Calculated properties

With r2SCAN+rVV10, we obtain for the tin molybdenum selenide SnMo₂Se₅ (P1, No. 1) an average volume per atom of 22.7 A^3/atom. Calculations on the zirconium tin selenide ZrSn₂Se₆ (P2₁/m, No. 11) with r2SCAN+rVV10 yield a net magnetization of 0.00 μB per atom. With r2SCAN+rVV10, we obtain for the magnesium chromium zirconium telluride MgCr₂ZrTe₅ (C2/m, No. 12) an average volume per atom of 26.5 A^3/atom. Calculations on the Li-Sc-Ni compound Li₃ScNi₂ (P6/mmm, No. 191) with DFT-r2SCAN yield a net magnetization of 0.00 μB per atom. With r2SCAN+rVV10, we obtain for the beryllium tin nitride BeSn₂N₂ (Pm, No. 6) a net magnetization of 0.00 μB per atom. With r2SCAN+U, we obtain for the barium manganese tantalum oxide BaMnTaO₅ (C2/m, No. 12) a formation energy of -2.87 eV/atom. Calculations on LaCo9Si4 (I4/mcm) (double counting: fixed, bands: pbesol, kelvin: 600) with PBEsol+DMFT at 600 K with a fixed double counting yield a proportion of states on the magnetic ions at the poorer edge of the DMFT band gap, defined as 0 if the gap is absent or set by a broad band of 0.00 %. With DFT-HSE06, we obtain for cerium orthovanadate (CeVO₄) (P2/c, No. 13) a calculated minimum direct band gap of 1.38 eV. When CeVO4 (I41/amd) is measured, the band gap is 1.8 eV (powder, diffuse reflectance). With the RPA on two polymorphs, we obtain for β-silicon nitride a random-phase approximation (RPA) correction to the energy with respect to the initial structure of 0.0 meV/atom and a RPA energy relative to the starting structure of 0.0 meV/atom. Calculations on Mn2FeBe (Imm2) with DFT-r2SCAN yield a net magnetization of 0.00 μB per atom. With r2SCAN+DMFT at 600 K with a fixed double counting, paramagnetic, we obtain for the Ba-Fe-Al compound BaFe₂Al₉ (P6/mmm, No. 191) (double counting: fixed, bands: r2scan, kelvin: 600) a PM-state E_gap (DMFT) of 0.0 eV, a m*/m_band (DMFT) of 1.18, a DMFT electronic specific heat coefficient per formula unit of 19.3 mJ/(mol K²), a largest screened local moment along one axis from paramagnetic DMFT of 0.22 μ_B and a largest equal-time local moment ⟨m_z²⟩^(1/2) from dynamical mean-field theory (DMFT) of 1.58 μ_B. As measured, BaFe2Al9 (hexagonal BaFe2Al9 type, P6/mmm) has a band gap of 0 eV (metallic, no gap). Calculations on Mg₄ScPS₄ (I4/m, No. 87) with DFT-r2SCAN yield a bulk modulus of 82 GPa. With r2SCAN+rVV10, we obtain for Ag₂TaSbO₆ (Pmn2₁, No. 31) a calculated minimum direct band gap of 1.28 eV. With r2SCAN+DMFT at 600 K with a fixed double counting, we obtain for L12 ScRh₃ a proportion of states on the magnetic ions at the poorer edge of the DMFT band gap, defined as 0 if the gap is absent or set by a broad band of 0.00 %. With DFT-r2SCAN, we obtain for the (101) surface plane of manganese iron carbide Mn₅Fe₃C₄ (Amm2, No. 38) a specific surface energy of 2.37 J m-2. Calculations on Zr₂GeN₄ (Pnma, No. 62) with DFT-HSE06 yield a calculated energy gap of 2.84 eV.